Simulation summary

With DFT-PBEsol, we obtain for a freestanding sheet of ordered Hf0.5Zr0.5Se3 (remark: doubtful: the gap is so narrow that the bands may be crossed or inverted) a calculated band gap of 0.13 eV. With DFT-PBE, we obtain for Mn3Co (P4/mmm) (+3% biaxial strain in the (001) plane, other dimensions held) (remark: doubtful) a calculated band gap of 0.00 eV. Calculations on KInS2 (No. 166) ((0001) in-plane biaxial strain of +0.75%) with HSE06@PBE yield a calculated band gap of 2.88 eV. Calculations on VWSi4 (Cmmm) (+1% uniaxial strain along [100]) with rSCAN yield a calculated band gap of 0.00 eV. With GW (G0W0@PBEsol), we obtain for zinc-blende InP ((001) in-plane biaxial strain of -2%) a calculated band gap of 1.21 eV. When unstrained InP (zincblende, F-43m) is measured, the band gap is 1.42 eV (0 K). Calculations on ordered W0.5Mo0.5 (No. 65) ((100) in-plane biaxial strain of +1%) with DFT-PBE yield a calculated band gap of 0.00 eV. With DFT-PBEsol, we obtain for ordered Si0.5Ge0.5 (No. 187) (-2% axial strain in the [11-20] direction) (remark: doubtful: the gap is so narrow that the bands may be crossed or inverted) a calculated band gap of 0.04 eV. Measurements on Si0.5Ge0.5 (alloy, amorphous) find an optical gap of 1.43 eV (film, hydrogenated a-Si,Ge:H, about 50 at.% Ge, magnetron sputtered, Tauc plot). With DFT-HSE06, we obtain for CdPbSSe (No. 156) (constrained to the CdHgSSe lattice) a calculated band gap of 1.07 eV. Calculations on RbI (No. 225) (constrained to the RbBr lattice) with DFT-HSE06 yield a calculated band gap of 5.10 eV. In the lab, unstrained RbI (rocksalt, Fm-3m) shows a band gap of 6.1 eV. Calculations on ScIn2GaO6 (P-6m2) (at 4 GPa) with HSEsol yield a calculated band gap of 3.31 eV. With DFT-HSE06, we obtain for ZnTe (No. 160) a calculated band gap of 2.26 eV. Experiment gives ZnTe (F-43m) a band gap of 2.26 eV (298 K). Calculations on PbHgSeTe (No. 156) with HSE06@PBE (remark: doubtful: the step to a band edge, which was taken from another method's bands, may not hold here) yield a calculated band gap of 0.19 eV. With HSE06@PBE, we obtain for In2GaAl3P2N4 (No. 1) a calculated band gap of 2.31 eV. Calculations on Sn2PtSe6 (No. 164) with DFT-PBE yield a calculated band gap of 0.00 eV. Calculations on HfZr2GeO8 (Cm) with SCAN yield a calculated band gap of 4.19 eV. With HSE06@PBE, we obtain for GeSiN2O (No. 9) (+3% biaxial strain in (010), no Poisson relaxation) a calculated band gap of 4.77 eV. Calculations on cubic K3Sb (Fm-3m) (at 1 GPa) with HSEsol (remark: doubtful: the step to a band edge, which was taken from another method's bands, may not hold here) yield a calculated band gap of 1.75 eV. In experiments on K3Sb (cubic, Fm-3m), the band gap is 1.4 eV (p-type). With DFT (LDA), we obtain for Bi5SbSe6 (No. 156) a calculated band gap of 0.00 eV. Calculations on TaMo3 (No. 65) with DFT-PBE yield a calculated band gap of 0.00 eV. Calculations on Na2PtH4 (No. 139) ((100) in-plane biaxial strain of +3%) with DFT-PBEsol yield a calculated band gap of 1.99 eV. Calculations on Si2N2O (Cmc21) (-3% biaxial strain in the (001) plane) with HSE06@PBE yield a calculated band gap of 6.95 eV. Calculations on AlBNSb (No. 160) with r2SCAN+rVV10 yield a calculated band gap of 0.00 eV. Calculations on demicheleite-(Cl) (BiSCl) (Pnma) with HSE06@PBE yield a calculated band gap of 2.42 eV. In experiments on BiSCl (Pnma), the band gap is 1.9 eV (powder). Calculations on Cu2InAlO4 (No. 164) ((10-10) in-plane biaxial strain of +1.5%) with DFT-HSE06 yield a calculated band gap of 2.00 eV.